{"formula": "hcp Ag", "sg": "P63/mmc", "case": "-1.2% biaxial strain in the (0001) plane", "xc": "GGA-PBE", "lattice constant a [Å]": 2.896, "lattice constant c [Å]": 4.850, "density [g/cm³]": 10.17, "mean distance to the nearest neighbour [Å]": 2.896, "shortest distance from Ag to its first shell of neighbours [Å]": 2.896, "longest distance from Ag to its first shell of neighbours [Å]": 2.945, "expt.": "unstrained Ag (Fm-3m): density = 10.5 g/cm³ (bulk); unstrained Ag (P63/mmc): a = 2.93, c = 4.79 Å (diffraction)"}
{"formula": "terbium cobalt zinc germanide Tb4CoZn4Ge6", "sg": "Cmc21", "xc": "GGA-PBE", "volume [Å³ per atom]": 20.2}
{"formula": "ZnSiN2", "sg": "R3m", "xc": "GGA-PBE", "remark": "without LO-TO splitting", "highest zone-center phonon [cm⁻¹]": 985}
{"formula": "Mg5Zn2O7", "sg": "C2/m", "xc": "GGA-PBEsol", "bulk modulus [GPa]": 165}
{"formula": "intermetallic TiW3", "sg": "R-3m", "xc": "MACE-MPA-0 (machine-learned potential)", "formation energy [eV per atom]": -0.07}
{"formula": "Pd2Te2SeS", "sg": "P3m1", "xc": "PBE+D3(BJ)", "resistivity times mean free path, ρλ (along c) [10⁻¹⁶ Ω m²]": 16.59}
{"formula": "manganese oxide MnO2", "sg": "Pnnm", "xc": "HSE06 hybrid DFT", "largest spin moment on one atom [μB]": 2.835, "expt.": "MnO2 (P42/mnm): ordered moment = 2.34 μB (for Mn)"}
{"formula": "Zr2Ta3C5", "sg": "R-3m", "xc": "MACE-MPA-0 (machine-learned potential)", "bulk modulus [GPa]": 328}
{"formula": "Mo2W2S5Se3", "sg": "Pm", "xc": "GFN1-xTB (tight binding)", "volume [Å³ per atom]": 18.0}
{"formula": "cubic perovskite HfPbO3", "xc": "GGA-PBE", "remark": "without LO-TO splitting", "highest zone-center phonon [cm⁻¹]": 560}
{"formula": "Mo2S2SeTe", "sg": "P3m1", "case": "+1% biaxial strain in the (0001) plane", "xc": "GW (G0W0@PBEsol)", "remark": "doubtful: the step to a band edge, which was taken from another method's bands, may not hold here", "theoretical band gap [eV]": 0.62}
{"formula": "Cd3B2Ge3C2", "sg": "P-6m2", "case": "at 3 GPa", "xc": "r2SCAN meta-GGA", "volume [Å³ per atom]": 15.2}
{"formula": "hafnium titanium niobium nitride HfTi3NbN5", "sg": "R3m", "case": "ε_biax = -0.5% in the (0001) plane", "xc": "GGA-PBE", "density of states within about 0.2 eV of the Fermi level [states/eV per atom]": 0.402, "energy relative to the unstrained cell [meV/atom]": 0.847, "mean in-plane stress, positive in tension [GPa]": -2.390}
{"formula": "Ir4GeSi", "sg": "R-3m", "xc": "r2SCAN meta-GGA", "formation energy [eV per atom]": -0.29}
{"formula": "manganese osmium silicide Mn2Os5Si4", "sg": "Pbam", "xc": "GGA-PBE", "largest spin moment on one atom [μB]": 3.300}
{"formula": "Li2NF", "sg": "P-6m2", "case": "at 5 GPa", "xc": "GGA-PBE", "density of states within about 0.2 eV of the Fermi level [states/eV per atom]": 0.100}